Computed values

r2SCAN predicts that O3-NaScO2 (R-3m) (+2% biaxial strain in the (0001) plane) has a m<sub>e</sub>* of 1.25 m_0.
In experiments on unstrained ZnTe (zinc blende, F-43m), the hole mass is 0.6 m_e (single value). PBEsol gives ZnTe (under uniaxial strain of +3% in the [111] direction, other dimensions fixed) a m<sub>h</sub>* (harmonic average over directions) of 0.178 m_0 and a strain energy of 5.622 meV atom⁻¹.
PBEsol gives ordered Ga<sub>0.25</sub>Al<sub>0.75</sub>N (I-42m) ((100) biaxial strain, ε = -1.5%) a m<sub>h</sub>* (harmonic average over directions) of 0.626 m_0, a G<sub>VRH</sub> of 115.2 GPa, a Hill-averaged Young's modulus of 291.9 GPa, a strain energy of 4.283 meV atom⁻¹ and a ⟨σ<sub>∥</sub>⟩ (tension positive) of -4.298 GPa.
Experimentally, TiSi2 (Fddd) at ambient pressure has a bulk modulus of 148.9 GPa (single crystal, Hill average of Nakamura's measured elastic constants). PBEsol gives C54-TiSi<sub>2</sub> (under an applied pressure of 4 GPa) a bulk elastic modulus of 170 GPa.